Computed values

According to DFT-PBE, the (100) surface of ZnAs in Pbca (8.6 Å film) has an IP of 5.02 eV.
According to DFT-PBE, D022 NbAl3 in I4/mmm has a density of electronic states g(E) within roughly 0.4 eV on either side of the Fermi level of 0.151 states/eV per atom.
At the DFT-PBE level, neutral antisite C on the N sublattice (C_N) in ZrHfCN in R3m (simulation box of 28 atoms) shows an average outward displacement of the defect's nearest neighbors of -0.011 Å and a maximum host-atom displacement of 0.014 Å.
According to DFT-HSE06, Sb₂SSeTe in R3m has a computed minimum vertical band gap of 0.956 eV.
At the revPBE level, a VZrP(100) slab in Pnma (6.6 Å thick) shows a workfunction of 4.08 eV.
At the GFN1-xTB (tight binding) level, NbW3S4Se4 in Cm shows a volume per atom of 17.6 Å^3/atom.
At the rev-vdW-DF2 level, a neutral Te-on-Se antisite (6-fold site) in GeBi2Se2Te2 in R3m (28-atom cell) shows an average outward displacement of the defect's nearest neighbors of 0.094 Å and a maximum host-atom displacement of 0.169 Å.
At the DFT-PBEsol level, a ZrHfO₄(100) slab in Pmmn (3.6 Å thick) shows an electron affinity χ of 2.51 eV.
According to RPBE, a monoclinic Ag₂CO₃(001) slab (5.0 Å thick) has an IP of 5.55 eV.
At the DFT-HSE06 level, an ultrathin sheet of ScGeBiTe₄ in R3m (1L) (remark: doubtful) shows an electron affinity χ of 3.61 eV.
At the DFT-r2SCAN level, Mo₂CSi in Pmn2₁ shows a volume per atom of 12.9 Å^3/atom.
According to HSE06@PBE, the (100) surface of GaNO4 in I-4 (6.8 Å film) has an IP of 8.55 eV.
According to DFT-PBEsol, an Ag₂Se(010) slab in Cmcm (7.8 Å thick) has an IP of 5.16 eV.
According to PBEsol+D3(BJ)+SOC, an ultrathin sheet of CuSe in P4/nmm (3-layer stack) has a workfunction of 5.51 eV.
According to DFT (LDA), SnSrO₂ in P2₁/c has a computed band gap of 1.56 eV.
According to HSE06@PBE, Mo₂W₂Se₆TeS in P3m1 has a computed band gap of 0.84 eV.
At the PBE+D3(BJ) level, the neutral C self-interstitial (Cᵢ) in SnC in P6₃mc (simulation box of 36 atoms) shows a total spin moment per cell of 1.944 μ_B and a largest atomic spin magnetic moment of 0.686 μ_B.
At the DFT-PBEsol level, CuNi₂Co in Pmm2 shows a net spin moment of 0.68 μB/atom.
At the DFT-PBEsol level, a CrZrCN(11-20) slab in P3m1 (4.5 Å thick) shows a net spin moment of 0.13 μB/atom.
At the MACE-MPA-0+D3(BJ) (machine-learned potential) level, Sn₂S₃Se in Cm shows an E_f of -0.51 eV/atom.
According to BLYP, Ti₄Ge₂Ni₃Si₃ in C2 (remark: doubtful: it includes the strain energy of another functional's geometry) has an E_f of -0.15 eV/atom.
According to HSE06@PBE, a rutile HfO₂(100) slab (4.9 Å thick) has an IP of 8.93 eV.
According to r2SCAN+rVV10, a face-centered cubic Ag(111) slab (4.8 Å thick) (remark: doubtful) has a density of electronic states g(E) within roughly 0.2 eV on either side of the Fermi level of 0.288 states/eV per atom.
At the DFT-PBE level, a Pb₂SnS₃(110) slab in I4/mmm (11.9 Å thick) shows an IP of 4.35 eV.
At the DFT-PBE level, C substituting for N (next to 2 Hf and 4 Ti) in HfTiN2 in P4/mmm (25% C) shows a density of electronic states g(E) within roughly 0.4 eV on either side of the Fermi level of 0.350 states/eV per atom.
At the HSE06@PBE level, an ultrathin sheet of WSeS in C2/m (2-layer stack) shows a computed band gap of 1.88 eV. Experimentally, WSeS (P3m1) has an optical gap of 1.89 eV (film, 1 layer, 4 K, reflectance contrast and photoluminescence).
At the DFT-r2SCAN level, a neutral K vacancy in K2PdCl4 in P4/mmm (28-atom cell) shows a total spin moment per cell of 0.999 μ_B and a largest atomic spin magnetic moment of 0.141 μ_B.
At the DFT-PBE level, a RbCs(010) slab in P2₁/m (12.6 Å thick) shows a workfunction of 0.64 eV.
According to HSE06@PBE, Ge3SiO8 in Pmmm has a computed band gap of 3.70 eV.
At the DFT-PBEsol level, Ti₂ZrPb₃O₉ in Cm shows a computed widest DOS gap near the Fermi level EF of 2.118 eV and a computed highest occupied to lowest unoccupied eigenvalue gap of 2.118 eV.
At the DFT-r2SCAN level, SnTiSi₂O₈ in P3m1 shows a mass density of 2.270 g/cc, a mean nearest-neighbour distance of 1.651 Å, a cell parameter a of 5.666 Å, a lattice constant c of 9.227 Å, a mean interatomic distance between silicon and its 4 nearest neighbouring atoms of 1.614 Å and a mean interatomic distance between tin and its 4 nearest neighbouring atoms of 1.897 Å.
At the DFT-PBEsol level, Pt6NiPdSi8 in Pm shows an E_f of -0.66 eV/atom.